Pd6P (P21/c): calculated and measured properties

Volume
- calculated, DFT-r2SCAN: 15.02 Å³/atom
- experiment: 14.72 Å³/atom (diffraction)